{"formula": "cubic Al3GaN4", "sg": "Pm-3m", "case": "neutral aluminum vacancy defect, cell size N_atoms = 32", "xc": "GGA-PBEsol", "remark": "doubtful: the moment doesn't fit the electron count, so bands are partly filled on this k-mesh", "net spin moment of the cell [μB]": 0.700, "largest spin moment on one atom [μB]": 0.041}
{"formula": "rhombohedral Mg2Zn5O7", "sg": "R3m", "case": "substitutional lanthanum impurity at the magnesium site (site 2 of 2), 1 of 6 replaced", "xc": "GGA-PBEsol", "lattice constant a [Å]": 3.277, "lattice constant c [Å]": 55.22, "mean distance from the doped site to its 4 nearest neighbours [Å]": 2.254, "change in volume per atom [%]": 3.611}
{"formula": "cubic ZrOS", "sg": "P2_13", "case": "substitutional nitrogen impurity at the sulfur site, 1 of 8 replaced", "xc": "WC", "remark": "doubtful: it includes the strain energy of another functional's geometry", "substitution energy [eV]": 2.94}
{"formula": "rhombohedral GaAlPSb", "sg": "R3m", "xc": "SevenNet-0 (machine-learned potential)", "energy of formation [eV/atom]": -0.26}
{"formula": "monoclinic Hf2ZrSe6", "sg": "C2/m", "xc": "r²SCAN+D3(BJ)", "lattice constant a [Å]": 13.99, "lattice constant b [Å]": 3.765, "lattice constant c [Å]": 8.990}
{"formula": "B2 MgLi", "xc": "GGA-PBE", "density of states within about 0.2 eV of the Fermi level [states/eV per atom]": 0.412, "mean Fermi velocity [10⁵ m/s]": 9.235}
{"formula": "rhombohedral GaAlO3", "sg": "R-3", "experiment": "GaAlO3 (alloy, R-3c): band gap 6.45 eV (film, XPS energy-loss onset)", "xc": "HSE06@PBE", "calculated smallest direct gap [eV]": 5.560}
{"formula": "orthorhombic In2GaAs3", "sg": "Imm2", "xc": "GGA-PBEsol", "lattice constant a [Å]": 4.200, "lattice constant b [Å]": 12.61, "lattice constant c [Å]": 5.956, "density [g/cm³]": 5.517, "mean distance to the nearest neighbour [Å]": 2.516, "shortest distance between two atoms [Å]": 2.452}
{"formula": "periclase (MgO)", "case": "(110) surface plane, thickness t = 9.0 Å", "experiment": "MgO (Fm-3m): ionisation energy 6.7 eV (MIES)", "xc": "r²SCAN+D4", "ionization energy [eV]": 4.83}
{"formula": "claudetite I (As2O3)", "experiment": "a = 4.546, b = 13.001 Å (X-ray diffraction, on the paper's own axes), density 4020 kg/m³ (monoclinic (claudetite II))", "xc": "PBE+D3(BJ)", "lattice constant a [Å]": 4.529, "lattice constant b [Å]": 12.78, "lattice constant c [Å]": 6.755, "density [g/cm³]": 4.189, "mean distance to the nearest neighbour [Å]": 1.832, "β of the conventional cell [°]": 126.7}
{"formula": "MgTiO3", "case": "substitutional arsenic impurity at the oxygen site in a sheet, 1 of 18 replaced", "xc": "GGA-PBEsol", "net spin moment of the cell [μB]": 1, "largest spin moment on one atom [μB]": 0.354}
{"formula": "monoclinic ZrO2(010) slab", "case": "thickness t = 7.8 Å", "experiment": "bulk ZrO2 (monoclinic, P21/c): smallest direct gap 5.3 eV (electron energy loss spectroscopy)", "xc": "HSE06 hybrid DFT", "remark": "doubtful: the cell's symmetry or starting geometry may have kept it from a lower structure", "calculated smallest direct gap [eV]": 3.123}
{"formula": "orthorhombic NiGe", "sg": "Pnma", "case": "(010) surface, 5.1 Å film", "xc": "GGA-PBEsol", "remark": "doubtful: it includes the strain energy of another functional's geometry", "surface energy [J/m2]": 1.70}
{"formula": "InTe", "sg": "P63/mmc", "case": "sheet, 1 layer", "xc": "PET-OMat-S+D3(BJ) (machine-learned potential)", "energy of formation [eV/atom]": -0.21}
{"formula": "TiBr4", "sg": "C2/c", "experiment": "TiBr4 (Pa-3): formation enthalpy -1.281 eV/atom (298 K)", "xc": "r²SCAN+D3(BJ)", "energy of formation [eV/atom]": -1.56}
{"formula": "trigonal WMoSeTe3", "sg": "P3m1", "case": "neutral tellurium vacancy defect (site 3 of 3), cell size N_atoms = 24", "xc": "HSE06@PBE", "remark": "doubtful", "calculated widest gap near the Fermi level [eV]": 0.595}
{"formula": "orthorhombic In5AlAs4P2", "sg": "Pmm2", "xc": "PBE0@PBE", "calculated band gap [eV]": 1.58}
{"formula": "trigonal Au2Cu(0001) slab", "sg": "P-3m1", "case": "thickness t = 19.8 Å", "xc": "GGA-PBEsol", "surface energy [J/m2]": 0.85}
{"formula": "MgZn4O5", "sg": "R-3m", "case": "neutral Mg vacancy, 40-atom cell", "xc": "GGA-PBE", "largest spin moment on one atom [μB]": 0.125}
{"formula": "tetragonal SrCaPBr(110) slab", "sg": "P4/mmm", "case": "thickness t = 6.1 Å", "xc": "GGA-PBEsol", "mean distance to the nearest neighbour [Å]": 2.924, "distance between the film's outermost nuclei [Å]": 3.257, "shortest distance between two atoms [Å]": 2.922}
{"formula": "orthorhombic TaTi3Si3Ge", "sg": "Pmm2", "xc": "GGA-PBE", "density of states within about 0.4 eV of the Fermi level [states/eV per atom]": 0.595}
{"formula": "cubic Na3LiO2", "sg": "Pn-3m", "xc": "GGA-PBEsol", "remark": "doubtful", "hole mass (harmonic mean over directions) [m_e]": 1.410}
{"formula": "hexagonal CoAgCu2(11-20) slab", "sg": "P-6m2", "case": "thickness t = 5.2 Å", "xc": "GGA-PBEsol", "surface energy [J/m2]": 1.59}
{"formula": "Fe5Co3", "sg": "Im-3m", "case": "neutral Co vacancy, 32-atom cell, Co-rich", "xc": "PET-OMat-S (machine-learned potential)", "defect formation energy [eV]": 1.91}